| Formula | Symmetry | Case | Method | Remark | ω_max(Γ) [1/cm] | experiment |
|---|---|---|---|---|---|---|
| Mg3Zn2Se5 | I-4m2 | +3% uniaxial strain along [110], other dimensions held | GGA-PBEsol | without LO-TO splitting | 325 | - |
| Ba3BPO3 | P63/mmc | - | GGA-PBEsol | without LO-TO splitting | 1190 | - |
| HfRuRhGa | F-43m, cubic | - | GGA-PBEsol | without LO-TO splitting | 215 | - |
| Zr2Ti2PbSb | I4mm, tetragonal | - | MACE-MPA-0 (machine-learned potential) | without LO-TO splitting | 241 | - |
| HgSn4SeTe4 | I4mm, tetragonal | - | PET-OMAD-S (machine-learned potential) | without LO-TO splitting | 118 | - |
| Pt3Rh | Pm-3m, cubic | under an applied pressure of 4 GPa | PET-OMAD-S (machine-learned potential) | without LO-TO splitting | 220 | - |
| Cd2Zn3S3Se2 | R3m, rhombohedral | - | GGA-PBEsol | without LO-TO splitting | 320 | - |
| In2O3 (indium sesquioxide) | Pbcn, orthorhombic | ε_[010] = +1.5%, uniaxial | r²SCAN+D4 | without LO-TO splitting | 620 | unstrained In2O3 (cubic bixbyite, Ia-3): highest zone-centre phonon = 636.2 cm⁻¹ (single crystal, 10 K, Raman spectroscopy) |
| A15 Ta3Au | - | +1% (001) biaxial strain, out-of-plane dimension fixed | EAM (force field) | without LO-TO splitting | 194 | - |
| InGaBi2 | P3m1, trigonal | - | PET-MAD-S 1.6 (machine-learned potential) | without LO-TO splitting | 184 | - |
| InAlSe2 | C2/m, monoclinic | - | PET-OMAD-S (machine-learned potential) | without LO-TO splitting | 430 | - |
| Ta6O | C2/m, monoclinic | +1.2% isotropic strain within the (001) plane | SevenNet-0 (machine-learned potential) | without LO-TO splitting | 345 | - |
| graphite (C) | P63/mmc | +2% uniaxial strain along [1-100] | r²SCAN+rVV10 | doubtful; without LO-TO splitting | 1585 | unstrained C (graphite, P63/mmc): highest zone-centre phonon = 1588 cm⁻¹ (E2u intralayer mode, IR active, infrared reflectance) |
| YZrF6 | Fm-3m | on the lattice of ScZrF6 | r²SCAN | without LO-TO splitting | 659 | - |
| Lu3C | Immm, orthorhombic | keeping the Y3C lattice | HSE06 | without LO-TO splitting | 384 | - |
| PtRh3 | Pm-3m, cubic | - | GGA-PBEsol | without LO-TO splitting | 234 | - |
| ZnAgAsO4 | Cmcm, orthorhombic | - | HSE06 | without LO-TO splitting | 883 | - |
| PtGe2 (platinum digermanide) | Fm-3m, cubic | - | HSE12s | without LO-TO splitting | 178 | - |
| In4GaAs3Sb2 | R3m, rhombohedral | under an applied pressure of 3 GPa | r²SCAN | without LO-TO splitting | 234 | - |
| MgZn2In2O6 | R3m, rhombohedral | - | r²SCAN | without LO-TO splitting | 705 | - |
| LiInS2 | P3m1 | - | SOGGA | without LO-TO splitting | 400 | LiInS2 (Pna21): highest zone-centre phonon = 400.4 cm⁻¹ (single crystal, polarized infrared reflectivity fit) |
| RhO2F6 | P-1, triclinic | under an applied pressure of 2 GPa | rVV10 | without LO-TO splitting | 1576 | - |
| B2NP | P3m1, trigonal | - | GGA-PBEsol | without LO-TO splitting | 977 | - |
| orthorhombic tungsten diphosphide | - | +2% (100) biaxial strain, out-of-plane dimension fixed | r²SCAN | without LO-TO splitting | 511 | unstrained WP2 (Cmc21): highest zone-centre phonon = 550 cm⁻¹ (single crystal, Raman scattering) |
| Zr8Sn3Ge | P422, tetragonal | - | GGA-PBEsol | without LO-TO splitting | 261 | - |
| BeCd3S4 | P-43m, cubic | - | GGA-PBEsol | without LO-TO splitting | 475 | - |
| ZnMg3S3Se | R3m, rhombohedral | +0.5% isotropic strain within the (11-20) plane | GGA-PBEsol | without LO-TO splitting | 387 | - |
| HfNbMo2N4 | P3m1, trigonal | - | SevenNet-l3i5 (machine-learned potential) | without LO-TO splitting | 651 | - |
| RuPdZnGa | F-43m, cubic | - | MACE-MPA-0 (machine-learned potential) | without LO-TO splitting | 174 | - |
| Pt2Cu5Ni | I4/mmm, tetragonal | - | PET-OMAD-S (machine-learned potential) | without LO-TO splitting | 255 | - |
| wurtzite indium(III) phosphide | P6_3mc, hexagonal | ε_[11-20] = -0.8%, uniaxial | Vashishta (force field) | without LO-TO splitting | 359 | unstrained InP (zinc blende, F-43m): highest zone-centre phonon = 302 cm⁻¹ (confocal micro-Raman) |
| Fr2ZnH4 | I4/mmm, tetragonal | - | GGA-PBEsol | without LO-TO splitting | 1291 | - |